Calculated properties

crystal & space group & system & method & calculated smallest direct gap [eV] & lab value \\
\hline
MoWS$_{4}$ & P-3m1 & - & SCAN & 1.597 & Mo0.5W0.5S2 (alloy, 2H, P63/mmc): smallest direct gap = 1.94 eV (80 K, reflectance spectroscopy) \\
Sn$_{2}$HfGeSi$_{2}$N$_{8}$ & Cm & - & optB88-vdW & 1.163 & - \\
rock-salt BaTe & Fm-3m & - & PBEsol0 & 3.362 & - \\
Ga5AlP5As & Cm & at 1.5 GPa & HSE06@PBE & 1.618 & - \\